First-principles data

According to SevenNet-l3i5 (machine-learned potential), Nb$_2$GaB in P6$_3$/mmc has a mean atomic volume of 15.4 Å^3/atom.

At the DFT (r2SCAN) level, Ba2SrCa in F-43m shows a mean atomic volume of 56.2 Å^3/atom.

According to DFT-PBEsol, AgCu$_2$AsSe$_3$S in Cm has a mean atomic volume of 21.5 Å^3/atom.

At the HISS level, FeCoNi$_3$Pt$_3$ in C2/m shows a mean atomic volume of 13.6 Å^3/atom.

According to DFT (r2SCAN), Mn$_2$SnF$_6$ in P-31m has a mean atomic volume of 15.0 Å^3/atom.

At the PET-MAD-S 1.6 (machine-learned potential) level, chalcopyrite-type ZnSnSb$_2$ shows a mean atomic volume of 31.4 Å^3/atom.

At the DFT-PBEsol level, Mg2AgGaS4 in I-42m shows a mean atomic volume of 21.7 Å^3/atom.

According to r2SCAN+D3(BJ), Zr$_3$Pt$_2$Se$_{10}$ in C2/m has a mean atomic volume of 24.3 Å^3/atom.

According to PET-OMat-S (machine-learned potential), Sr$_2$Pt$_2$AlGa$_3$Si$_2$ in C2 has a mean atomic volume of 20.2 Å^3/atom.

At the DFT (r2SCAN) level, 211 MAX phase Ta$_2$AlC shows a mean atomic volume of 14.3 Å^3/atom.

At the DFT-PBEsol level, Y2TaNbO8 in P2 shows a mean atomic volume of 12.1 Å^3/atom.

At the DFT-PBEsol level, La$_4$AgPdNi$_6$As$_8$ in I-42m shows a mean atomic volume of 17.3 Å^3/atom.

According to SOGGA, ZrS in P4/nmm has a mean atomic volume of 17.1 Å^3/atom. In experiments on it, the volume is 19.88 Å³/atom (diffraction).

According to DFT (r2SCAN), Sr$_4$Sb$_2$N in I4/mmm has a mean atomic volume of 31.4 Å^3/atom.

At the DFT-PBEsol level, BaRuAs in P4/nmm shows a mean atomic volume of 27.7 Å^3/atom.

According to DFT (r2SCAN), CsKLi$_2$Cd$_2$O$_4$ in Cm has a mean atomic volume of 16.5 Å^3/atom.

At the DFT-PBEsol level, MnNiZn6 in P4/mmm shows a mean atomic volume of 12.7 Å^3/atom.

According to WC, Mg$_3$HgSe$_4$ in P-43m has a mean atomic volume of 27.2 Å^3/atom.

According to r2SCAN+D3(BJ), Mo4ReS9Te in Cm has a mean atomic volume of 18.8 Å^3/atom.

At the DFT-PBEsol level, KAuBr$_3$ in C2/m shows a mean atomic volume of 31.3 Å^3/atom.

According to SevenNet-0+D3(BJ) (machine-learned potential), AgIBr2 in C2/m (remark: doubtful: it relaxed to a cell whose proportions differ from the given one's by over 8%) has a mean atomic volume of 30.2 Å^3/atom.

According to MACE-MPA-0 (machine-learned potential), Cs$_4$Sn$_3$PbBr$_{12}$ in I4/m has a mean atomic volume of 41.0 Å^3/atom.

According to r2SCAN+SOC, Mg2Ru2P in P4/mbm has a mean atomic volume of 15.6 Å^3/atom.

According to r2SCAN+D3(BJ)-ATM, Mg$_2$GeO$_4$ in Fddd has a mean atomic volume of 11.0 Å^3/atom. When Mg2GeO4 (Fd-3m) is measured, the volume is 10.01 Å³/atom (diffraction).